r2SCAN+rVV10 predicts that Y6As5Te in C2/m has an energy of formation of -1.82 eV/atom.
DFT (r2SCAN) predicts that NiAs-type manganese monoantimonide in P6_3/mmc has an energy of formation of -0.23 eV/atom. When it is measured, the formation enthalpy is -50 kJ/mol (298 K, thermochemical tables).